First-principles data

YLuV2Se8 (#82) (biaxially strained by +1.5% in the (001) plane, cell otherwise fixed) was studied in r²SCAN+SOC, where its computed electronic band gap equals 0.3 eV.
BiPO4 (#63) (at 8 gigapascals) was studied in r²SCAN, where its computed electronic band gap equals 4.5 eV. In the lab, BiPO4 (P21/c) at ambient pressure shows a band gap of 3.92 eV (powder, diffuse reflectance).
Within BEEF-vdW, LaCoP (#109) (-0.8% equibiaxial strain in (001)) is found to have a computed electronic band gap of 0.0 eV.
TaRh2Al (#225) was studied in HSE06, where its computed electronic band gap equals 0.0 eV.